Compound, Symmetry, System, Functional, Remark, Result, lab value
Au2SrBaAs2, "Pnnm, #58", -, r²SCAN, -, volume 26.2 Å³/atom, -
CsSnAs, P63mc, -, r²SCAN, -, magnetic moment 0.00 μB/atom, -
TiEuPrO4, "P2_1/c, #14", -, r²SCAN+U, 4f moments left out, largest atomic moment 6.66 μB; magnetisation 0.00 T; lead of parallel spins over the best other order -13 meV per magnetic atom, -
ordered MnHg0.5Cd0.5, "Fm-3m, #225", "double counting: fixed, bands: r2scan, kelvin: 600", r²SCAN+DMFT at 600 K with a fixed double counting, -, "magnetic ions' share of the states at the poorer edge of the gap by DMFT, taken as 0 if there is no gap or a wide band sets it 0.00 %; mean lasting moment of the Mn atoms by DMFT 3.55 μB", -
CrSbO3, Pnma, -, r²SCAN+U, -, shear modulus 89 GPa; Young's modulus 227 GPa, -
Sr3AsP, "R3c, #161", -, diffusion Monte Carlo on cohesion (with LDA's fixed nodes), -, cohesive energy by diffusion Monte Carlo 3.42 eV per atom, -
lutetium manganite, "Pnma, #62", -, r²SCAN, -, shear modulus 80 GPa; Young's modulus 209 GPa, -
CdSrFr4Te4, "I222, #23", -, r²SCAN+rVV10, -, shear modulus 4 GPa; Young's modulus 10 GPa, -
Mn2B5, "P6_3/mmc, #194", "(10-10) face, without spin polarization", GGA-PBEsol, -, work function 4.78 eV, -
cubic aluminium fluoride, -, -, r²SCAN, -, shear modulus 84 GPa; Young's modulus 210 GPa, -
Al2InBeSiN5, "P2_1, #4", (10-2) face, r²SCAN, -, surface energy 2.02 J/m2, -
Al3PdFe2, "C2/m, #12", -, r²SCAN, -, density 6.28 g/cm³; energy above competing phases 64 meV/atom; cohesive energy 4.44 eV/atom; states at Fermi level 0.35 per eV per atom, -
Fe15Mo3V2Zr2Lu8, "R-3m, #166", -, r²SCAN, -, largest atomic moment 2.52 μB; magnetisation 0.00 T; size of the spin polarisation at Fermi level 0.00 %, -
TaBF8, "P2_1, #4", -, r²SCAN+rVV10, -, density 4.46 g/cm³; energy above competing phases 1 meV/atom; cohesive energy 5.47 eV/atom, -
YThCrCoSi4, Pmmn, (011) surface, r²SCAN, -, surface energy 1.57 J/m2, -
MoAu2PtO6, "C2/c, #15", without spin polarization, r²SCAN, -, formation energy -0.95 eV/atom, -
chalcopyrite BeSiAs2, I-42d, -, "diffusion Monte Carlo on cohesion (with LDA's fixed nodes, against r²SCAN)", -, correction by diffusion Monte Carlo to the cohesive energy -0.10 eV per atom, -
Sn2MgSb2, "C2, #5", -, r²SCAN+rVV10, -, volume 34.4 Å³/atom, -
Ti2(CN2)3, R-3c, -, r²SCAN, -, formation energy -0.52 eV/atom, -
NaSi2N3, "Cmc2_1, #36", -, HSE, -, volume 10.5 Å³/atom, "volume 10.59 Å³/atom (293 K, diffraction)"
Zr2Te3F2, "P2_1, #4", -, r²SCAN+rVV10, -, density 5.59 g/cm³; energy above competing phases 62 meV/atom; cohesive energy 5.11 eV/atom; states at Fermi level 0.13 per eV per atom, -
Gd2BaO4, "Pnma, #62", -, r²SCAN, -, bulk modulus 117 GPa, -
La2Tc3O9, I23, -, HSE, -, formation energy -2.33 eV/atom, -
RuScAu2O6, "P1, #1", -, r²SCAN, -, magnetic moment 0.00 μB/atom, -
HfNiY3N5, "P-1, #2", -, r²SCAN, -, magnetic moment 0.00 μB/atom, -
CoTa2S6, P21/m, -, r²SCAN+rVV10, -, density 6.05 g/cm³; energy above competing phases 16 meV/atom; cohesive energy 5.42 eV/atom; states at Fermi level 0.32 per eV per atom, -
CoAl3O6, R32, -, r²SCAN, -, "mean linear thermal expansion at 300 K in the full quasi-harmonic approximation by r2SCAN 5.3 10⁻⁶/K; share of the positive part of the expansion at 300 K that modes with a negative Grüneisen parameter cancel, by r2SCAN 0.00 %", -
double perovskite IrCaBa2O6, -, -, r²SCAN+rVV10, -, magnetisation 0.00 T, -
D022-Mn3Ge, I4/mmm, -, r²SCAN, -, density 7.12 g/cm³; cohesive energy 3.54 eV/atom; states at Fermi level 0.547 per eV per atom, -
Sc2CoSrS6, "C2/m, #12", -, r²SCAN, -, formation energy -1.57 eV/atom, -
Eu2CsF7, "C2/m, #12", -, HSE, -, calculated band gap 5.09 eV, -
SnAl2Si2, "Pmma, #51", without spin polarization, r²SCAN, -, calculated band gap 0.00 eV, -